Ca2ZnSi2O7 (P-421m): calculated and measured properties

### Lattice constant c
| source | value | notes |
|---|---|---|
| GGA-PBEsol | 4.982 Å | calculated |
| GGA-PBE | 5.056 Å | calculated |
| PBE0 | 5.009 Å | calculated |
| HSE06+D3 | 4.956 Å | calculated |
| HSE | 5.011 Å | calculated |
| r2SCANh | 4.985 Å | calculated |
| DFT-LDA | 4.907 Å | calculated |
| RPBE | 5.134 Å | calculated |
| BLYP | 5.104 Å | calculated |
| r²SCAN | 4.992 Å | calculated |
| revPBE+D3 | 5.011 Å | calculated |
| r2SCAN+D4 | 4.975 Å | calculated |
| r2SCAN+rVV10 | 4.971 Å | calculated |
| B3LYP | 5.05 Å | calculated |
| expt. | 5.01 Å | melilite type, tetragonal |
| expt. | 5.013 Å | hardystonite |
| expt. | 5.014 Å | diffraction |
| expt. | 4.99 Å | hardystonite |

### Density
| source | value | notes |
|---|---|---|
| r²SCAN | 3.42 g/cm³ | calculated |
| r2SCAN+rVV10 | 3.46 g/cm³ | calculated |
| expt. | 3.357 g/cm³ | melilite, 298 K, X-ray density |

### Volume
| source | value | notes |
|---|---|---|
| r2SCAN+D3 | 12.53 Å³/atom | calculated |
| HSEsol | 12.45 Å³/atom | calculated |
| HSE06+D3 | 12.43 Å³/atom | calculated |
| BLYP | 13.48 Å³/atom | calculated |
| HSE | 12.82 Å³/atom | calculated |
| r2SCAN+D4 | 12.57 Å³/atom | calculated |
| r2SCAN+rVV10 | 12.54 Å³/atom | calculated |
| r²SCAN | 12.68 Å³/atom | calculated |
| GGA-PBE | 13.13 Å³/atom | calculated |
| r2SCAN0 | 12.54 Å³/atom | calculated |
| RPBE | 13.65 Å³/atom | calculated |
| PBE0 | 12.8 Å³/atom | calculated |
| GGA-PBEsol | 12.61 Å³/atom | calculated |
| DFT-LDA | 12.12 Å³/atom | calculated |
| expt. | 12.80 Å³/atom | diffraction |

### Lattice constant a
| source | value | notes |
|---|---|---|
| B3LYP | 7.89 Å | calculated |
| revPBE | 7.966 Å | calculated |
| RPBE | 7.989 Å | calculated |
| r²SCAN | 7.81 Å | calculated |
| HSE | 7.834 Å | calculated |
| r2SCAN+rVV10 | 7.782 Å | calculated |
| PBE+D3 | 7.83 Å | calculated |
| r2SCAN+D3 | 7.779 Å | calculated |
| GGA-PBEsol | 7.796 Å | calculated |
| GGA-PBE | 7.895 Å | calculated |
| DFT-LDA | 7.7 Å | calculated |
| revPBE+D3 | 7.834 Å | calculated |
| BLYP | 7.963 Å | calculated |
| PBE0 | 7.831 Å | calculated |
| expt. | 7.83 Å | hardystonite |
| expt. | 7.828 Å | hardystonite, single crystal, X-ray diffraction |
| expt. | 7.829 Å | hardystonite |

### Static dielectric constant
| source | value | notes |
|---|---|---|
| PBE0 | 11.6 | calculated |
| GGA-PBEsol | 12.1 | calculated |
| revPBE+D3 | 11.4 | calculated |
| r2SCAN+D3 | 10.3 | calculated |
| r2SCANh | 10.5 | calculated |
| r²SCAN | 10.8 | calculated |
| r2SCAN+D4 | 10.5 | calculated |
| BLYP | 13.7 | calculated |
| DFT-LDA | 11 | calculated |
| HSE | 11.7 | calculated |
| r2SCAN0 | 10.2 | calculated |
| GGA-PBE | 13.1 | calculated |
| PBE+D3 | 11.7 | calculated |
| HSE06+D3 | 10.4 | calculated |
| expt. | 11 | polycrystal, microwave measurement |